DFT results

- monoclinic arsenic monoselenide (AsSe) [P2<sub>1</sub>/c, monoclinic]: SCAN0 calculated smallest direct gap 2.947 eV
- tetragonal FeGe<sub>2</sub>Sc<sub>2</sub>Sn<sub>4</sub> [I4/mmm, tetragonal]: MACE-MPA-0 (machine-learned potential) G<sub>Hill</sub> 7.21 GPa, Young's modulus (Voigt–Reuss–Hill average) 20.86 GPa, second-order elastic constant C<sub>11</sub> 79.61 GPa, second-order elastic constant C<sub>12</sub> 47.85 GPa, second-order elastic constant C<sub>13</sub> 56.98 GPa, second-order elastic constant C<sub>33</sub> 135.1 GPa
- ScZr2Au3Al3 [Amm2]: r²SCAN distance from zirconium to the furthest atom in its first coordination sphere 3.566 Å
- Ta3N5 [Cmcm], +3% uniaxial strain along [100]: r²SCAN a 3.997 Å, lattice constant b 10.15 Å, cell length c 10.23 Å, density 9.810 g/cm3, mean nearest-neighbor separation 2.009 Å, shortest N–neighbor distance in the first coordination shell 1.946 Å [measured: Ta3N5 (Cmcm): a = 3.893, b = 10.264, c = 10.264 Å (diffraction, on the paper's own axes); unstrained Ta3N5 (Cmcm): density 9.85 g/cm³]